- hexagonal LiLaO₂ in P6₃/mmc: HISS calculated minimum direct band gap 5.430 eV
- InAlSb2 in P-4m2, at 3 GPa: HSE06 calculated minimum direct band gap 1.600 eV
- rhombohedral ordered Hg₀.₄Zn₀.₆S in R3m: HSE06 calculated minimum direct band gap 1.320 eV
- SrCu2O2 in I41/amd: PBEsol calculated minimum direct band gap 1.758 eV; vs experimental value: band gap = 3.3 eV
- tetragonal AgBGeO₄ in I4̄: DSH calculated minimum direct band gap 6.131 eV
- orthorhombic ordered Mg₀.₅Zn₀.₅Te in Pmc2₁: HSE06 calculated minimum direct band gap 2.520 eV
- hexagonal ordered LiSrP₀.₅As₀.₅ in P6̄m2, lattice fixed to that of Li₂Ba₂PAs: CAM-B3LYP calculated minimum direct band gap 3.966 eV
- cubic InScF₆ in Fm3̄m: PBEsol calculated minimum direct band gap 5.946 eV
- KNaZn3O4 in Cm: HSE06 calculated minimum direct band gap 2.853 eV
- tetragonal ordered TiPtSn₀.₅Si₀.₅ in P4̄m2, lattice fixed to that of Ti₂Pt₂GeSi: r²SCAN calculated minimum direct band gap 1.062 eV
- CaBi2HfO6 in R3, -3.6% biaxial strain in the (0001) plane, other dimensions held: r²SCAN calculated minimum direct band gap 3.629 eV
- Pb5SnTe6 in C2/m, +1.5% biaxial strain in the (100) plane: HSE06 calculated minimum direct band gap 0.863 eV
- monoclinic Al₄GaInN₃P₃ in Cm, -1.5% strain applied along the [100] axis: r²SCAN0+SOC calculated minimum direct band gap 2.276 eV, energy relative to the unstrained structure 2.009 meV atom⁻¹, uniaxial stress (tension positive) -2.743 GPa
- trigonal PdKO₆Br in P312: HSE06 calculated minimum direct band gap 3.245 eV
- orthorhombic HgCs₂ClBr₃ in Immm: HSE06 calculated minimum direct band gap 3.115 eV
- 4H-ZnS: DD-RSH-CAM calculated minimum direct band gap 3.886 eV; vs experimental value: band gap = 3.85 eV (4H)